DFT results

Crystal	Space group	Case	Method	Remark	Result	experiment
Ca₃CdO₄	Pm3̄m, cubic	-	r2SCAN meta-GGA	without LO-TO splitting	highest-frequency Γ mode without LO–TO splitting 391 cm^-1	-
Cs2RbTaO4	R-3	(10-11) surface	r2SCAN meta-GGA	perhaps lowered by a distortion	surface energy per unit area 0.25 J/m2	-
manganese aluminate spinel	-	element: Al	harmonic phonons (r2SCAN+U, with PBEsol+U's Born charges)	-	1D u_rms(Al) at 0 K (r2SCAN+U) 0.0426 Å; 1D u_rms(Al) at 298 K (r2SCAN+U) 0.06 Å	-
Cs₂SrSiS₄	P2₁/c, monoclinic	temperature: 300	r2SCAN meta-GGA	-	largest principal value of the r2SCAN BTE lattice thermal conductivity tensor at 300 K 0.56 W/(m·K); κ_L (avg., isotopically pure, 300 K, r2SCAN-BTE) 0.47 W/(m·K); four-phonon (4ph) share of scattering among the phonons responsible for heat transport at 300 K from the Peierls–Boltzmann equation in r2SCAN 11.4 %; phonon mean-free-path at a normalised accumulated thermal conductivity of 0.5 at 300 K (Peierls–Boltzmann equation, r²SCAN) 12.7 nm; lattice thermal conductivity along the a axis at 300 K from the Boltzmann transport equation with r2SCAN 0.39 W/(m·K); component of the lattice thermal conductivity tensor along b at 300 K (DFT-r2SCAN, BTE) 0.45 W/(m·K)	-
BeAlPTe	R3m, rhombohedral	-	HSE06 hybrid DFT	-	computed E_gap 1.90 eV	-
Mg₂SnSe₄	Cmmm, orthorhombic	temperature: 300	Boltzmann equation in the hybrid HSE06	-	orientationally averaged κ_ph at T = 300 K from the BTE with HSE06 force constants 2.63 W/(m·K); lowest directional lattice thermal conductivity at 300 K from the Boltzmann transport equation with HSE06 1.77 W/(m·K); ratio of maximum to minimum directional lattice thermal conductivity at 300 K from the Boltzmann transport equation with HSE06 2.37; mean relative phonon linewidth at 300 K (BTE, HSE06) 3.38 %; κ_C/(κ_P + κ_C) at 300 K (phonon BTE, HSE06) 7.52 %	-
gallium monoxide	P4₂/m, tetragonal	temperature: 300	Boltzmann equation in PET-MAD, on a structure that the potential relaxed and DFT didn't	-	relative weight of the Wigner coherence term in κ_lat at 300 K (BTE with an ML interatomic potential) 1.00 %; relative contribution of four-phonon processes to the scattering of heat-carrying modes at 300 K, from the Boltzmann transport equation with a machine-learned potential 9.0 %; κ-weighted median phonon MFP (MLIP, BTE, 300 K) 71.8 nm; lattice thermal conductivity along the a axis at 300 K from the Boltzmann transport equation with a machine learning interatomic potential 13.05 W/(m·K); lattice thermal conductivity along the b axis at 300 K from the Boltzmann transport equation with a machine-learning potential 13.05 W/(m·K); lattice thermal conductivity along the c axis at 300 K (BTE, MLIP) 36.48 W/(m·K)	-
TiNb₂WO₈	C2/m, monoclinic	-	optB86b-vdW	-	E_form -2.64 eV/atom	-
CaSnW₂O₈	C2, monoclinic	-	r2SCAN+U	-	E_form -2.34 eV/atom	-
Ti₂AlC MAX phase	-	-	r2SCAN meta-GGA	-	volume per atom 13.8 Å³ per atom	-
ordered Cs₂Te₁.₅Se₀.₅S	Pm, monoclinic	-	DD-r2SCANH with spin-orbit coupling	-	computed E_gap 2.02 eV	-
LiHfRhSn	F-43m	-	DD-r2SCANH with spin-orbit coupling	-	E_g^dir − E_g (DD-r2SCANH) 0.53 eV	-
CaYZn4	Immm	-	r2SCAN meta-GGA	-	volumetric mass density 5.26 g cm⁻³; decomposition energy ΔE_d (compound minus competing phases) 18 meV atom⁻¹; atomisation energy per atom 2.38 eV/atom; electronic density of states at the Fermi level N(E_F) 0.48 per eV per atom	-
Te₅S	C2, monoclinic	temperature: 300, bands: hse06, carriers: holes, doping: 19	strained cells' stresses (r2SCAN+rVV10)	-	longitudinal elastic constant supplied to AMSET 42 GPa	-
Sr₃SnS₄	R3m, rhombohedral	-	r2SCAN meta-GGA	-	incompressibility 45 GPa	-
ordered Cd₀.₅Zn₀.₅O	Pmc2₁, orthorhombic	-	r2SCAN meta-GGA	-	E_form -1.39 eV/atom	-
ScTi₄C₅	I4/m, tetragonal	spin-orbit: if heavy	r2SCAN meta-GGA	-	ω_ln 48.6 meV; λ_ep⟨(ħω)²⟩ in r²SCAN, including any correction for spin–orbit coupling 864 meV²	-
hexagonal pentavanadium trisilicide	-	-	r2SCAN meta-GGA	the magnetic order is undecided	maximum on-site magnetic moment 0.73 μB; volume magnetization μ_0M 0.21 T; absolute spin polarisation at the Fermi level 3 %	-
Y₂NiRh	Fm3̄m, cubic	-	r2SCAN meta-GGA	-	computed E_gap 0.00 eV	-
CuAgAsP₃	P2₁/c, monoclinic	-	r2SCAN's bands fitted to HSE06's (with spin-orbit coupling)	-	E_g used (HSE06+SOC) 1.01 eV	-
LuRuSi₃	P2/m, monoclinic	-	r2SCAN meta-GGA	-	volume per atom 16.9 Å³ per atom	-
CuAuAl2Te4	I-4	temperature: 300, bands: hse06, carriers: electrons, doping: 19	strained cells' stresses (r2SCAN+rVV10)	-	longitudinal elastic constant supplied to AMSET 90 GPa	-
GeSi	P63mc	temperature: 300	Boltzmann equation in the hybrid HSE06	-	directionally averaged HSE06 κ_L at 300 K 102.8 W/(m·K); lowest directional lattice thermal conductivity at 300 K from the Boltzmann transport equation with HSE06 91.60 W/(m·K); ratio of maximum to minimum directional lattice thermal conductivity at 300 K from the Boltzmann transport equation with HSE06 1.18; mean relative phonon linewidth at 300 K (BTE, HSE06) 0.15 %; κ_C/(κ_P + κ_C) at 300 K (phonon BTE, HSE06) 0.11 %	-
HgTe	Pnnm	-	r2SCAN+rVV10	-	E_form -0.15 eV/atom	HgTe (cubic, F-43m): formation enthalpy = -32.2 kJ/mol (298 K)
BeCN2	I-42d	-	DD-r2SCANH	-	E_g^dir − E_g (DD-r2SCANH) 0.06 eV	-
Bi₂O₂(TeO₃)	C2, monoclinic	-	r2SCAN+rVV10	-	volumetric mass density 8.06 g cm⁻³; decomposition energy ΔE_d (compound minus competing phases) 11 meV atom⁻¹; atomisation energy per atom 4.05 eV/atom	Bi2O2(TeO3) (smirnite, Aem2): density = 7.78 g/cm³ (specific gravity)
Ba₄Bi₃CdO₁₂	R3̄c, rhombohedral	wavelength: 555, thickness: 200	r2SCAN meta-GGA	-	polarization contrast in reflectance at 555 nm 1 points	-
AgZn₂GaTe₄	I4̄2m, tetragonal	(110) slab	r2SCAN+rVV10	-	surface energy per unit area 0.42 J/m2	-
ordered Mg₀.₅Hg₀.₂₅Cd₀.₂₅S	Pmn2₁, orthorhombic	(010) slab	r2SCAN meta-GGA	-	ionization energy 6.56 eV	-
germanium phosphide	P4₂/m, tetragonal	-	r2SCAN meta-GGA	-	volume per atom 23.2 Å³ per atom	GeP (C2/m): volume = 20.75 Å³/atom (90 K, diffraction)
Cs₂Pd	Fm3̄m, cubic	-	DFT (PBEsol)	-	volume per atom 45.5 Å³ per atom	-
CoScO₃	R3c, rhombohedral	-	r2SCAN+rVV10	-	shear modulus of elasticity 93 GPa; elastic modulus 242 GPa	-